Simulation summary

Al2NBr [P-6m2] by rVV10 => cell volume per atom 20.8 Å³ per atom
Br3 P1 Sc2 [P4/mmm] by MACE-MPA-0 (machine-learned potential) => cell volume per atom 25.6 Å³ per atom
SrAg4BaO4 [C2] by MACE-MPA-0 (machine-learned potential) => cell volume per atom 19.3 Å³ per atom
ordered In₀.₂Ga₀.₆Al₀.₂N [Cm], +2% uniaxial strain along [100] by PBE => cell volume per atom 12.4 Å³ per atom
C2 Cr1 Ti1 [R3̄m], +0.5% biaxial strain in the (0001) plane by PBEsol => cell volume per atom 9.0 Å³ per atom
C1 Ge4 Hf1 Si4 [R3m] by rev-vdW-DF2 => cell volume per atom 19.5 Å³ per atom
Mn2In2Al [Cmce] by PBE => cell volume per atom 17.5 Å³ per atom
ordered Hf₀.₂₅Zr₀.₂₅Ti₀.₅O₂ [C222], -2% biaxial strain in the (100) plane by vdW-DF => cell volume per atom 13.2 Å³ per atom
N2 Na1 Nb1 [R3̄m], -1% uniaxial strain along [1-100] by optB88-vdW => cell volume per atom 12.0 Å³ per atom
Co3 Mg1 O4 [P2/m] by rigid-ion Morse (force field) (remark: doubtful) => cell volume per atom 9.5 Å³ per atom
orthorhombic Ag₃Sn, +4.5% biaxial strain in the (010) plane by PET-MAD-S 1.6 (machine-learned potential) => cell volume per atom 19.7 Å³ per atom [observed: unstrained Ag3Sn (Pmmn): volume 18.49 Å³/atom (diffraction)]
ordered Si₀.₅Ge₀.₅C₂N₄ [P4̄3m] by PBE => cell volume per atom 22.4 Å³ per atom